Q: What does MACE-MPA-0 (machine-learned potential) give for ScGe₂InSeS₄ (space group Cm)?
A: The wavenumber of the lowest-lying optical phonon at the Brillouin zone centre (negative if imaginary) is -105.8 cm⁻¹.

Q: What does HISS+SOC give for ordered Sn₀.₂₅Ge₀.₁₂₅Si₀.₆₂₅ (space group P3m1) ((0001) in-plane biaxial strain of +1.6%, no out-of-plane cell relaxation)?
A: The energy difference ΔE with respect to the unstrained lattice is 7.487 meV atom⁻¹ and the avg. in-plane stress (+ = tension) is 3.086 GPa.

Task: estimate the DFT-r2SCAN result for YNiO₃ (yttrium nickelate) (space group R3̄c) (lattice parameters set to LaNiO₃ values).
Answer: average DOS within approximately ±0.2 eV of the Fermi level 0.124 states/eV per atom, spin polarisation in the vicinity of the Fermi level 100 % and maximum spin magnetic moment on a single atom 1.002 μ_B
When unstrained YNiO3 (phase not stated) is measured, the ordered moment is 1.4 μB (for Ni, Ni2+ site, expanded octahedra, neutron diffraction).

Task: estimate the DFT-r2SCAN result for LaCu₂Au (space group P4/mmm).
Answer: E_form 0.01 eV atom⁻¹

Q: What does DFT (LDA) give for TiMoCAs (space group P63mc)?
A: The average DOS within approximately ±0.2 eV of the Fermi level is 0.495 states/eV per atom.

Q: What does DFT-r2SCAN give for Pt₃InSb (space group P6̄m2)?
A: The average volume per atom is 19.2 A^3/atom.

Task: estimate the r²SCAN+rVV10 result for BiSBr (bismuth sulfide bromide) (space group P2₁/m).
Answer: average volume per atom 30.3 A^3/atom
In the lab, BiSBr (Pnma) shows a volume of 26.00 Å³/atom (diffraction).

Q: What does DFT-HSE06 give for ordered K₂S₀.₅Te₀.₅ (space group R3̄m)?
A: The conduction-band effective mass is 0.34 m0.

Q: What does DFT-PBEsol give for InAl₂BN₄ (space group P4̄2m) (ε_[001] = +1.2%, uniaxial)?
A: The wavenumber of the lowest-lying optical phonon at the Brillouin zone centre (negative if imaginary) is 204.9 cm⁻¹, the mean κ_lat (T = 300 K) is 47.27 W/(m K), the 300 K lattice thermal conductivity (LTC) transverse to the c axis is 49.54 W/(m K), the lattice thermal conductivity κ_L along c at 300 K is 42.73 W/(m K) and the average κ_L at 300 K (isotopically pure) is 47.67 W/(m K).

Q: What does DFT (LDA) give for InGa₂AlN₂As₂ (space group Pm) (under 4 GPa)?
A: The average DOS within approximately ±0.2 eV of the Fermi level is 0.166 states/eV per atom.

Task: estimate the DFT-r2SCAN result for TaNi₅ (space group Cmmm) ((001) in-plane biaxial strain of -2.25%, no out-of-plane cell relaxation).
Answer: computed band gap 0.00 eV

Task: estimate the DFT-HSE06 result for InAsS₄ (space group I4̄).
Answer: conduction-band effective mass 0.83 m0

Task: estimate the MS-PBEl result for Ca6SSe3Te2 (space group C2/m) (remark: doubtful: it includes the strain energy of another functional's geometry).
Answer: E_form -1.94 eV atom⁻¹

Task: estimate the DFT-r2SCAN result for CsGaH₄ (space group F4̄3m).
Answer: average volume per atom 20.5 A^3/atom

Task: estimate the DFT-PBEsol result for MgCd₂ZnS₄ (space group R3m).
Answer: E_form -0.86 eV atom⁻¹

Q: What does DFT-PBEsol give for ScSnTe (space group P4/nmm)?
A: The elastic constant C33 is 118.1 GPa, the elastic constant C44 is 27.31 GPa, the VRH Poisson's ratio is 0.257, the longitudinal sound velocity v_l (polycrystalline) is 4.254 km/s, the polycrystalline shear wave velocity is 2.434 km/s and the Debye temperature from elastic wave velocities is 278.4 K.